Calculated properties

| crystal | space group | system | expt. | method | result |
|---|---|---|---|---|---|
| spinel CoRh2O4 | - | biaxially strained by -1.5% in the (001) plane | unstrained CoRh2O4 (cubic spinel, Fd-3m): ordered moment 3.11 μB (for Co, 4 K, neutron powder diffraction) | DFT (PBE) | largest spin moment on one atom 2.252 μB; energy relative to the unstrained cell 4.165 meV/atom; mean in-plane stress, positive in tension -3.758 GPa |
| Ba2ScNbO6 | Pmm2 | (010) biaxial strain, ε_∥ = +2.4%, ε_⊥ = 0 | - | CHGNet 0.3.0 (machine-learned potential) | energy relative to the unstrained cell 12.81 meV/atom; mean in-plane stress, positive in tension 5.622 GPa |
| TaNbCN | P3m1 | - | - | PET-MAD-S 1.6 (machine-learned potential) | shear modulus (Hill average) 169.0 GPa; Young's modulus (Hill average) 419.1 GPa; elastic constant C11 483.3 GPa; elastic constant C12 170.0 GPa; elastic constant C13 130.7 GPa; elastic constant C33 588.9 GPa |
| TlGaS2 | I4/mcm | - | - | r2SCAN meta-GGA | volume 24.0 Å³ per atom |